compound  space group  case  experimental value  functional  result
Hf2 Mn3 Nb1  Amm2  no spin  -  DFT (r2SCAN)  E_f 0.07 eV/atom
Cs2 Cu2 Se4 Ti1  P4_2/mcm  -  volume 27.08 Å³/atom (153 K, diffraction)  r2SCAN+rVV10  volume 26.9 Å^3/atom
Sb1 Sc2 Te1  P6_3/mmc  -  -  r2SCAN, from the optical spectrum  ωp,intra 3.17 eV
Mn4GaAl5  C2/m  -  -  DFT (r2SCAN)  maximum local magnetic moment 3.04 μ_B; saturation magnetisation μ_0M_s 0.89 T; magnitude of the spin polarization at the Fermi level 18 %; energy change from FM to the most stable non-FM ordering 24 meV per magnetic atom
N5 Y6  C2/m  -  -  DFT (r2SCAN)  net magnetization 0.00 Bohr magnetons per atom
orthorhombic lanthanum dititanate  Cmc2_1  -  La2Ti2O7 (monoclinic layered perovskite, P21): density 5.78 g/cm³ (theoretical density from unit cell)  r2SCAN+rVV10  D_calc 5.85 g/cm³; energy relative to competing phases 6 meV/atom; cohesive energy per atom 7.16 eV/atom
CsGaBr4  Pnma  -  -  DFT (r2SCAN)  volume 39.0 Å^3/atom
As3 Cu2 Gd2 O1  P2_1/m  (10-3)-oriented surface  -  DFT (r2SCAN)  specific surface energy 0.93 J/m^2
S2 Sc2 Se1  Fddd  temperature: 300, bands: hse06, carriers: holes, doping: 19  -  phonons at Γ and the response to a field (r2SCAN)  εs (AMSET input) 19.9; effective polar optical phonon energy ħω_po 42 meV
Al3 Ge1 Ni4  R3  -  -  DFT (r2SCAN)  bulk modulus K 171 GPa
Mg2Si2Sb3P  C2  -  -  r2SCANh  high-frequency dielectric constant 9.78; lowest zone-center optical phonon frequency 65 cm⁻¹; max. Gamma-point phonon frequency (incl. LO/TO splitting) 453 cm⁻¹
Bi1 Gd3 O3  C2/m  -  -  r2SCAN with the gap of HSE06, with independent particles  extinction coefficient k of the film at 365 nm 1.43; film refractive index at 365 nm 2.77